At the DFT-r2SCAN level, Hf2Ir2CoNiAl2 (P-4m2) (+1% uniaxial deformation along [100]) shows a length of lattice vector c of 6.160 Å, a density ρ of 12.77 g/cm³, a ⟨d_NN⟩ of 2.668 Å, a shortest Ni nearest-neighbour distance of 2.673 Å, a longest Ni bond length in the first coordination shell of 2.705 Å and an average transverse strain of -0.320 %.
According to DFT-HSE06, CsCuF6 (R-3) ((10-10) biaxial strain, ε = +1.5%) has a length of lattice vector c of 8.090 Å, a density ρ of 3.528 g/cm³, a ⟨d_NN⟩ of 1.928 Å, a shortest F nearest-neighbour distance of 1.753 Å, a longest F bond length in the first coordination shell of 1.753 Å and a relative change in the (10-10) interplanar spacing of -1.220 %.
At the DFT-r2SCAN level, PbZrO3 (R-3) (remark: doubtful: two programs disagree under PBEsol) shows a length of lattice vector c of 19.32 Å and a ⟨d⟩ from the Pb site to its 6 NNs of 2.930 Å.
At the DFT-HSE06 level, Pb4CdS4Te (I4/m) (-0.5% uniaxial deformation along [100]) shows a length of lattice vector c of 5.985 Å, a density ρ of 7.345 g/cm³, a ⟨d_NN⟩ of 2.797 Å, a shortest Pb nearest-neighbour distance of 2.769 Å, a longest Pb bond length in the first coordination shell of 3.360 Å and an average transverse strain of 0.131 %.
According to DFT-r2SCAN, Li2BaSiO4 (I-42m) (+1% biaxial strain in the (100) plane) has a length of lattice vector c of 7.099 Å, a density ρ of 4.057 g/cm³, a ⟨d_NN⟩ of 1.877 Å, a shortest Li nearest-neighbour distance of 2.078 Å, a longest Li bond length in the first coordination shell of 2.134 Å and a relative change in the (100) interplanar spacing of -0.936 %.
At the DFT-HSE06 level, NaAu3ZrTe4 (P-42m) ((100) biaxial strain, ε = -2.4%) shows a length of lattice vector c of 6.936 Å, a density ρ of 7.475 g/cm³, a ⟨d_NN⟩ of 2.774 Å, a shortest Zr nearest-neighbour distance of 2.807 Å, a longest Zr bond length in the first coordination shell of 3.197 Å and a relative change in the (100) interplanar spacing of 2.468 %.
At the r²SCAN+D3(BJ) level, HfH2Te2 (C2/m) (remark: doubtful) shows a length of lattice vector c of 9.146 Å.
According to HSE06+D3, C6H6N2O2 (Pna2_1) (remark: doubtful: two programs disagree under rVV10) has a length of lattice vector c of 3.790 Å. When C6H6N2O2 (Pna21) is measured, a = 13.467, b = 11.722, c = 3.737 Å (100 K, diffraction, on the paper's own axes).
According to r²SCAN+D3(BJ), TiSn3SSe7 (P3m1) (remark: doubtful) has a length of lattice vector c of 24.57 Å.
According to DFT-PBEsol, CuGaTi2O6 (R3) (-3.6% biaxial strain in the (10-10) plane) has a length of lattice vector c of 13.18 Å, a density ρ of 5.568 g/cm³, a ⟨d_NN⟩ of 1.885 Å, a shortest Ti nearest-neighbour distance of 1.854 Å, a longest Ti bond length in the first coordination shell of 2.131 Å and a relative change in the (10-10) interplanar spacing of 3.666 %.
According to r²SCAN+D3(BJ), O (P42/mnm) has a length of lattice vector c of 3.384 Å and a density ρ of 1.593 g/cm³. In experiments on O2 (γ, Pm-3n), the density is 1.34 g/cm³ (crystallographic).
According to DFT-HSE06, C40 CrSi2 (P6_222) (+1% uniaxial deformation along [11-20]) has a length of lattice vector c of 6.262 Å, a density ρ of 5.210 g/cm³, a ⟨d_NN⟩ of 2.435 Å, a shortest Si nearest-neighbour distance of 2.431 Å, a longest Si bond length in the first coordination shell of 2.535 Å and an average transverse strain of -0.157 %. In experiments on unstrained CrSi2 (C40, P6222), a = 4.42, c = 6.35 Å and the density is 4910 kg/m³.
According to r²SCAN+D3(BJ), C4H6N6O3 (C2/c) (remark: doubtful) has a length of lattice vector c of 6.893 Å. As measured, it has a = 12.844, b = 8.919, c = 6.988 Å (100 K, X-ray diffraction, on the paper's own axes).
At the DFT-PBEsol level, Ce2PdIn8 (P4/mmm) (+1.5% uniaxial deformation along [100]) shows a length of lattice vector c of 11.97 Å, a density ρ of 8.262 g/cm³, a ⟨d_NN⟩ of 3.017 Å, a shortest In nearest-neighbour distance of 2.762 Å, a longest In bond length in the first coordination shell of 3.310 Å and an average transverse strain of -0.357 %. In the lab, unstrained Ce2PdIn8 (tetragonal Ho2CoGa8 type, P4/mmm) shows a = 4.688, c = 12.203 Å (single crystal, single-crystal X-ray diffraction).
At the DFT-r2SCAN level, NbRu2Ni (P4/mmm) ((100) biaxial strain, ε = -1.2%) shows a length of lattice vector c of 3.678 Å, a density ρ of 10.84 g/cm³, a ⟨d_NN⟩ of 2.642 Å, a shortest Ru nearest-neighbour distance of 2.642 Å, a longest Ru bond length in the first coordination shell of 2.714 Å and a relative change in the (100) interplanar spacing of 1.180 %.
According to DFT-r2SCAN, BaCaPH (P6_3mc) (remark: doubtful) has a length of lattice vector c of 10.82 Å.